DFT results

NaBaTiBiO6 [F-43m, cubic] (+1% biaxial strain parallel to (001), zero out-of-plane strain) was studied in BLYP, where its theoretical lowest direct bandgap equals 0.660 eV.
CdHgZn2Te4 [Cm, monoclinic] (+1% biaxial strain parallel to (001), zero out-of-plane strain) was studied in HSE06@PBE, where its theoretical lowest direct bandgap equals 0.994 eV.
Within DFT (r2SCAN), Sc5AlGaN7 [R3m, rhombohedral] (biaxially strained by -0.5% in the (0001) plane) is found to have a theoretical lowest direct bandgap of 1.401 eV.
Ag2ZnCl4 [Aem2, orthorhombic] was studied in hybrid DFT (HSE06), where its theoretical lowest direct bandgap equals 3.175 eV.
Within hybrid DFT (HSE06), Mg2AlSbN4 [Pmn21, orthorhombic] (+0.75% [001] uniaxial strain) is found to have a theoretical lowest direct bandgap of 3.119 eV, a directional harmonic mean hole mass ⟨1/mh*⟩⁻¹ of 1.290 m_0, a ΔE vs. the undeformed cell of 0.434 meV atom⁻¹ and a stress along the uniaxial loading direction (positive for tension) of 1.660 GPa.
Ga4Al4P5As3 [Pmm2] (at 8 GPa) was studied in hybrid DFT (HSE06), where its theoretical lowest direct bandgap equals 2.062 eV and its median optical transition energy equals 5.508 eV.
Within hybrid DFT (HSE06), MgCuGaTe3 [Cm, monoclinic] is found to have a theoretical lowest direct bandgap of 1.241 eV, a Hill-averaged shear modulus GH of 19.87 GPa, a VRH-averaged elastic modulus E of 51.98 GPa, a Poisson's ratio (Voigt–Reuss–Hill average) of 0.308, a polycrystalline P-wave velocity of 3.770 km s⁻¹ and a polycrystalline shear wave velocity of 1.986 km s⁻¹.
Within sX-LDA, CN2OSe2 [P212121] (at 2 GPa) is found to have a theoretical lowest direct bandgap of 1.379 eV.
C26H17F2NO4 [P-1, triclinic] was studied in HISS, where its theoretical lowest direct bandgap equals 4.109 eV.
Within rev-vdW-DF2, AlNbF8 [Amm2, orthorhombic] is found to have a theoretical lowest direct bandgap of 4.223 eV.
TiSn3S7Se [R3m, rhombohedral] (-1% [0001] uniaxial strain) was studied in evGW@r2SCAN, where its theoretical lowest direct bandgap equals 1.640 eV.
Within MS0, Pb4SnS4Te [I4mm] (-0.5% uniaxial strain along [100]) is found to have a theoretical lowest direct bandgap of 0.706 eV.
Ba4BiI5 [Immm, orthorhombic] was studied in GW (G0W0@r2SCAN) (remark: doubtful: the differences between the cells may be largely numerical noise or rounding), where its theoretical lowest direct bandgap equals 2.461 eV.
Within HSE06+D3(BJ), C6H22Br4N2Sn [P-1, triclinic] (1 GPa) is found to have a theoretical lowest direct bandgap of 5.274 eV and a directional harmonic mean hole mass ⟨1/mh*⟩⁻¹ of 2.504 m_0.
PAuF6 [Fm-3m, cubic] was studied in DFT (PBEsol), where its theoretical lowest direct bandgap equals 1.260 eV.
wurtzite GaSb [P63mc, hexagonal] was studied in hybrid DFT (HSE06), where its theoretical lowest direct bandgap equals 0.569 eV. Measurements on GaSb (P63mc) find a band gap of 0.84 eV (nanostructure, monochromated valence EELS onset).